Calculated properties

compound; symmetry; system; measured; theory; remark; result
Co4La3Si2B2I; I-4m2; -; -; DFT (r2SCAN); -; "shear modulus G 33 GPa; Young's modulus 89 GPa"
A15 Fe; Pm-3n; -; Fe (Im-3m): volume 11.70 Å³/atom (8 K, diffraction); DFT (r2SCAN); -; average volume per atom 12.0 A^3/atom
Ni20BaN4; P4/mmm; -; -; DFT (r2SCAN); -; heat of formation 0.00 eV per atom
Ti2Pb6SrBa7O24; R32; -; -; hybrid DFT (HSE06); -; magnetization M 0.00 μ_B/atom
ZnTiMoO6; Pbcn; -; -; hybrid DFT (HSE06); -; average volume per atom 10.7 A^3/atom
Zn2Ni6C (112) surface; P4/mmm; -; -; DFT (r2SCAN); -; work function 5.07 eV
PdY; Pnma; -; -; DFT (r2SCAN); -; average volume per atom 22.3 A^3/atom
Hf6SbN2; C2221; -; -; DFT (r2SCAN); -; calculated band-gap energy 0.00 eV
Sc2YGe6SbTe12; C2/m; -; -; r2SCAN+rVV10; -; "shear modulus G 26 GPa; Young's modulus 63 GPa"
CoBa2Si; R3m; -; -; DFT (r2SCAN); -; "ρ 4.18 g cm⁻³; formation energy with respect to competing phases 171 meV per atom; cohesive energy (E_coh) 3.53 eV per atom; electronic DOS g(EF) 0.41 per eV per atom"
Cs6As2Se7 (101) surface; P21/m; -; -; HSE06, as a correction to r2SCAN+rVV10; about 0.5 eV less on a face of like energy; "HSE06-calculated ionization energy (IE) 4.49 eV; EA (HSE06, most stable surface) 2.46 eV"
W11HfLu7SbO48; P1; -; -; hybrid DFT (HSE06); -; calculated band-gap energy 5.58 eV
ScAu2In; Cmcm; -; ScAu2In (Fm-3m): volume 18.73 Å³/atom (diffraction); DFT (r2SCAN); -; average volume per atom 20.0 A^3/atom
Ta2Cd2O7 (100) surface; Fd-3m; -; -; DFT (r2SCAN); -; surface energy σ 1.95 J m⁻²
WHfC2; P63/mmc; -; -; the RPA on the rivals' mixture (on r2SCAN's orbitals); -; energy above the mixture of competing phases (RPA) 45 meV per atom
Ru7Mo (10-10) surface; P-6m2; -; -; DFT (r2SCAN); -; surface energy σ 2.99 J m⁻²
hexagonal Y2O2S; P-3m1; -; -; DFT (r2SCAN); -; average volume per atom 16.4 A^3/atom
Mg5Mn2O8; Immm; -; -; hybrid DFT (HSE06); the magnetic order is undecided; "maximum local magnetic moment 4.20 Bohr magnetons; volume magnetization μ0M 0.00 T; energy gain of the FM state over the most stable alternative spin configuration -11 meV per magnetic atom"
Sn3GaPd2 (0001) surface; R3m; -; -; DFT (r2SCAN); -; surface energy σ 0.56 J m⁻²
wolframite-type NbScO4; P2/c; -; -; hybrid DFT (HSE06); -; heat of formation -3.22 eV per atom
Ti3GeO8; C2/m; -; -; hybrid DFT (HSE06); -; average volume per atom 11.1 A^3/atom
rock salt GaN; -; -; -; hybrid DFT (HSE06); -; "HSE06 hole complexity factor 26.9; smallest principal hole effective mass (HSE06) 0.60 m_0; maximum effective mass of holes over all directions with the HSE06 hybrid functional 0.60 m_0; min[E_VB1(k) − E_VB2(k)] for the top two valence bands near the VBM (HSE06) 1.08 eV; assured Nv*K* for holes (HSE06) 26.9; assured DOS mass md* for holes from HSE06 5.40 m_0"
Co10GeB3; Fm-3m; double counting: fixed, kelvin: 600; -; r2SCAN+DMFT at 600 K with a fixed double counting, paramagnetic; -; DMFT spectral gap in the paramagnetic state 0.0 eV
TiMgCu2O4; C2/m; -; -; DFT (r2SCAN); -; heat of formation -2.19 eV per atom
Y8P3S4; C2/m; -; -; DFT (r2SCAN); -; average volume per atom 23.0 A^3/atom
Ba2SiH4 (301) surface; Imm2; -; -; r2SCAN+rVV10; may be polar; surface energy σ 0.43 J m⁻²
W24N47Cl (100) surface; P1; -; -; DFT (r2SCAN); perhaps lowered by a distortion; surface energy σ 1.28 J m⁻²
Er3Cu3Sb4; I-43d; -; -; DFT (r2SCAN); -; heat of formation -0.81 eV per atom
CdIr5NiMgB2; Cmmm; -; -; hybrid DFT (HSE06); the magnetic order is undecided; "maximum local magnetic moment 1.21 Bohr magnetons; volume magnetization μ0M 0.00 T; energy gain of the FM state over the most stable alternative spin configuration -73 meV per magnetic atom"
Sn2Ti6B; Fm-3m; face: (1 0 0); -; DFT (r2SCAN); -; "surface energy weighted by Wulff facet area fractions 1.57 J m⁻²; flatness of the equilibrium crystal habit 1; degree of elongation of the equilibrium particle shape 1; sphericity of the equilibrium crystal shape 0.91; energy of formation for a particle 5 nanometres in size -0.214 eV per atom; relative area of the {100} form in the equilibrium morphology 20 %"
W4BaB4 (001) surface; I-42m; -; -; DFT (r2SCAN); -; surface energy σ 0.18 J m⁻²
Al2Mn3B4; Immm; -; -; DFT (r2SCAN); -; "maximum local magnetic moment 2.63 Bohr magnetons; volume magnetization μ0M 0.00 T; absolute value of the spin polarization at EF 0.00 %; energy gain of the FM state over the most stable alternative spin configuration -75.2 meV per magnetic atom"